HLE16 gives CuAlCl₄ (copper aluminum chloride) (C2) a calculated electronic band gap of 4.74 eV. Experimentally, CuAlCl4 (P-42c) has an optical gap of 4.3 eV (powder, diffuse reflectance edge).
r2SCAN+SOC gives Rh₃In intermetallic (P6₃/mmc) a calculated electronic band gap of 0.00 eV.
r²SCAN predicts that YGa₃N₄ (yttrium gallium nitride) (I4̄2m) has a calculated electronic band gap of 2.10 eV.
SCAN predicts that CuAgHgSnSe4 (I-4) has a calculated electronic band gap of 0.00 eV.